Simulation summary

Task: estimate the r2SCAN meta-GGA result for Pd₂Ni₂SiGe₃ (Pm, #6) ((001) biaxial strain, ε = +3%).
Answer: average DOS within approximately ±0.2 eV of the Fermi level 0.281 states/eV per atom

Q: What does DFT (PBEsol) give for MoIrSe₂Te₂ (P2/m, #10)?
A: The total magnetic moment per atom is 0.1 μ_B/atom.

Q: What does PET-OMat-S (machine-learned potential) give for TaCu (R3̄m, #166)?
A: The G_VRH is 28.06 GPa, the polycrystalline Young's modulus (Hill) is 79.64 GPa, the C11 is 210.6 GPa, the C12 is 160.7 GPa, the C13 is 118.9 GPa and the C33 is 259.4 GPa.

Task: estimate the vdW-DF-cx result for HfGe3O8 (Immm) (on the lattice of TiGe3O8).
Answer: theoretical smallest direct gap 1.611 eV

Task: estimate the DFT (PBEsol) result for WMo3 (C2/m) (R-3m order).
Answer: volume 15 Å^3/atom

Task: estimate the PET-OMAD-S (machine-learned potential) result for Hg₃S₂Te (I4̄m2, #119).
Answer: compression modulus 51 GPa

Task: estimate the r2SCAN+rVV10 result for Ti₂Nb₃Mo₃ (Pmm2, #25) ((010) biaxial strain, ε = +1.2%).
Answer: average DOS within approximately ±0.2 eV of the Fermi level 1.215 states/eV per atom

Q: What does WC give for MnFePtNi (Pmmm, #47) (remark: not the ground state)?
A: The total magnetic moment per atom is 1.3 μ_B/atom.

Q: What does SevenNet-0 (machine-learned potential) give for Cd3ZnSe4 (Cm) (+2% biaxial strain in the (010) plane, other dimensions held)?
A: The E_strain is 7.133 meV atom⁻¹ and the avg. in-plane stress (+ = tension) is 1.945 GPa.

Q: What does rev-vdW-DF2 give for Ge₄SSe₃ (Pm, #6)?
A: The volume is 23 Å^3/atom.

Q: What does optB88-vdW give for TaSi2C3 (P3m1) (-0.8% biaxial strain in the (0001) plane)?
A: The average DOS within approximately ±0.4 eV of the Fermi level is 0.211 states/eV per atom.

Q: What does DFT (PBEsol) give for lonsdaleite (C) (P63/mmc)?
A: The compression modulus is 451 GPa.
In the lab, C (diamond, Fd-3m) shows a bulk modulus of 443 GPa.

Task: estimate the r2SCAN meta-GGA result for MgZnO2 (R-3m).
Answer: theoretical smallest direct gap 3.674 eV
Experimentally, MgZnO2 (alloy, P63mc) has a band gap of 4.5 eV (film).

Q: What does LAK give for PdNiGe2 (Pmn21) (+2% uniaxial strain along [001])?
A: The average DOS within approximately ±0.2 eV of the Fermi level is 0.296 states/eV per atom.

Q: What does DFT (PBE) give for wurtzite zinc telluride (remark: doubtful)?
A: The static dielectric constant is 12.
In experiments on ZnTe (zincblende, F-43m), the static permittivity is 10.4.

Q: What does MACE-MPA-0 (machine-learned potential) give for cubic zirconium oxide?
A: The volume is 11 Å^3/atom.
Experimentally, it has a volume of 10.99 Å³/atom (diffraction).

Q: What does PBE+D3(BJ) give for WMoSSe3 (Cm)?
A: The unit-cell edge length a is 25.91 Å, the unit cell dimension b is 3.247 Å, the c lattice constant is 5.617 Å, the crystal density is 7.900 g cm⁻³, the mean nearest-neighbour distance is 2.486 Å and the ∠(a, c) of the conventional cell is 102.5 deg.

Q: What does DFT (PBEsol) give for Au₂Cu (P6₃/mmc, #194)?
A: The volume is 15 Å^3/atom.

Q: What does DFT (PBEsol) give for Ge₄Si₃C (Cm, #8)?
A: The average DOS within approximately ±0.2 eV of the Fermi level is 0.136 states/eV per atom.

Q: What does PBE+D3(BJ) give for HfPtS₄ (P2/m, #10) ([001] axis strained uniaxially by -4.5%)?
A: The lowest zone-center optical phonon frequency (negative if imaginary) is -81.69 cm⁻¹.

Q: What does DFT (PBE) give for SnGeHf₂O₈ (Cmm2, #35) (under 4 GPa pressure)?
A: The maximum first-shell bond length around germanium is 1.942 Å and the relative volume change is -1.908 %.

Task: estimate the PBE+D3(BJ) result for ZrSnS₃Se (P3m1, #156) (uniaxially strained by +1.5% along [11̄00], zero transverse strain).
Answer: theoretical smallest direct gap 1.197 eV

Q: What does DFT (PBEsol) give for NaCuCl₂ (Amm2, #38)?
A: The ΔHf is -1.0 eV/atom.

Task: estimate the Stillinger-Weber (force field) result for 30R-zinc(II) sulfide (R3m, #160) (relaxed from R3m polymorph 1).
Answer: volume 20 Å^3/atom
When ZnS (P63mc) is measured, the volume is 19.81 Å³/atom (diffraction).